DFT results

formula, symmetry, theory, remark, result, experiment
cinnabar HgTe, P3121, DFT-HSE06, -, theoretical smallest direct gap 1.19 eV, "HgTe (F-43m): band gap = 0 eV (a semimetal, at an unstated temperature)"
LiAc3MnO6, #167, r2SCAN0, -, theoretical smallest direct gap 5.31 eV; ρ 8.91 g/cm3; energy above the lowest-energy combination of other phases 39 meV per atom, -
AuAlF8, #12, DFT-HSE06, -, theoretical smallest direct gap 3.61 eV, -
Ag15MoI2F12, #12, DFT-HSE06, -, theoretical smallest direct gap 1.01 eV, -
Be11CrSe12, Fdd2, r2SCANh, -, theoretical smallest direct gap 1.61 eV; ρ 3.89 g/cm3; energy above the lowest-energy combination of other phases 499 meV per atom, -
CdIn2GeP4, #31, DFT-HSE06, -, theoretical smallest direct gap 1.63 eV; theoretical E_gap with SO coupling 1.61 eV; ρ 4.64 g/cm3; energy above the lowest-energy combination of other phases 5 meV per atom, -
TiSi2O6, #5, DFT-HSE06, -, theoretical smallest direct gap 6.21 eV, -
MgAl2Si2O8, Cmce, DFT-HSE06, -, theoretical smallest direct gap 6.80 eV, -
Ra2InSb2F, #115, DFT-HSE06, -, theoretical smallest direct gap 0.55 eV; theoretical E_gap with SO coupling 0.16 eV, -
BeCdPo2, #122, DFT-HSE06, -, theoretical smallest direct gap 1.12 eV; theoretical E_gap with SO coupling 0.28 eV, -
BiPaO4, #141, DFT-HSE06, -, theoretical smallest direct gap 3.70 eV; theoretical E_gap with SO coupling 3.33 eV, -
Bi4Ti3O12, #9, DFT-HSE06, -, theoretical smallest direct gap 3.92 eV, -
BiAs3O6, #7, DFT-HSE06, -, theoretical smallest direct gap 4.76 eV; theoretical E_gap with SO coupling 4.18 eV; ρ 5.03 g/cm3; energy above the lowest-energy combination of other phases 10 meV per atom, -
TlAuSe, #63, DFT-HSE06, -, theoretical smallest direct gap 1.08 eV; theoretical E_gap with SO coupling 0.80 eV, -
Li2BiNbO6, #146, DFT-HSE06, -, theoretical smallest direct gap 3.07 eV, -
KYbP2O7·2H2O, #14, DFT-HSE06, -, theoretical smallest direct gap 4.78 eV, -
SbO2(NO3), #14, DFT-HSE06, -, theoretical smallest direct gap 3.88 eV; theoretical E_gap with SO coupling 3.88 eV, -
ordered Ga0.5Al1.5GeSb0.5As1.5, #160, DFT-r2SCAN, -, theoretical smallest direct gap 0.42 eV, -
Cu2SiSe3, #144, DFT-HSE06, -, theoretical smallest direct gap 1.18 eV; theoretical E_gap with SO coupling 1.16 eV; ρ 5.16 g/cm3; energy above the lowest-energy combination of other phases -15 meV per atom, "Cu2SiSe3 (β, monoclinic, Cc): density = 5.15 g/cm³"
β-SbBr3, -, DFT-HSE06, -, theoretical smallest direct gap 4.10 eV; theoretical E_gap with SO coupling 3.72 eV, -
ordered Mg3As0.5P1.5, #206, DFT-HSE06, -, theoretical smallest direct gap 2.24 eV; theoretical E_gap with SO coupling 2.20 eV, -
Cs2VSe3, #12, DFT-HSE06, -, theoretical smallest direct gap 2.32 eV; theoretical E_gap with SO coupling 2.28 eV, -
Mg2SnP2, #164, r2SCAN+rVV10, -, theoretical smallest direct gap 0.45 eV, -
SrPbTi2O6, #107, DFT-HSE06, -, theoretical smallest direct gap 3.59 eV; theoretical E_gap with SO coupling 3.20 eV, Pb0.5Sr0.5TiO3 (alloy): optical gap = 3.55 eV (film)
Cs2AuSi, I-42m, DFT-HSE06, -, theoretical smallest direct gap 1.25 eV; theoretical E_gap with SO coupling 1.21 eV, -
Ba3FeN3, P63/m, DFT-HSE06, -, theoretical smallest direct gap 0.43 eV, -
NaCaSnON, #160, DFT-HSE06, -, theoretical smallest direct gap 2.84 eV, -
Na3InSb2, #72, DFT-HSE06, -, theoretical smallest direct gap 0.87 eV; theoretical E_gap with SO coupling 0.42 eV, -
ordered In3AsSe2.5S0.5, #25, DFT-HSE06, -, theoretical smallest direct gap 1.27 eV; theoretical E_gap with SO coupling 1.24 eV, -
Ag2CuPO4, #1, DFT-HSE06, -, theoretical smallest direct gap 2.24 eV; theoretical E_gap with SO coupling 1.71 eV; ρ 5.78 g/cm3; energy above the lowest-energy combination of other phases 91 meV per atom, -
Cu3PSeS3, #31, DFT-HSE06, -, theoretical smallest direct gap 1.99 eV, -
La3ErO6, R-3, DFT-HSE06, 4f levels left out, theoretical smallest direct gap 5.40 eV, -